| Crystal | Space group | Case | experiment | Functional | Remark | Result |
|---|---|---|---|---|---|---|
| Ca1 Cl1 Mo1 S2 | I-4m2 | -1.5% strain applied along the [100] axis | - | LDA | - | atomic volume 22.6 Å³ per atom |
| C7 Si6 Ta1 | R3m | - | - | GFN1-xTB (tight binding) | - | N(E) within ~0.4 eV of EF 0.172 states/eV per atom |
| tungsten niobium oxide WNbO4 | Pmmm | - | - | r2SCAN | doubtful: it includes the strain energy of another functional's geometry | ΔEf -2.29 eV/atom |
| Mn2Sb2O7 | Fd-3m | - | - | r2SCAN | - | net magnetization 0.00 μB/atom |
| As1 B3 N1 P1 | P3m1 | - | - | PET-OMat-S (machine-learned potential) | - | atomic volume 10.6 Å³ per atom |
| tungsten titanium molybdenum silicide W3Ti4MoSi8 | Pm | +1.6% (010) biaxial strain | - | SevenNet-l3i5 (machine-learned potential) | - | strain energy 5.248 meV/atom; ⟨σ∥⟩ (tension positive) 3.416 GPa |
| tetragonal Mo2B | - | -1% (001) biaxial strain | unstrained Mo2B (I4/mcm): volume 12.15 Å³/atom (diffraction) | PBEsol | - | atomic volume 11.8 Å³ per atom |
| Ti3MoCN | Imm2 | -3% uniaxial strain along [010] | - | PBEsol | - | atomic volume 12.3 Å³ per atom |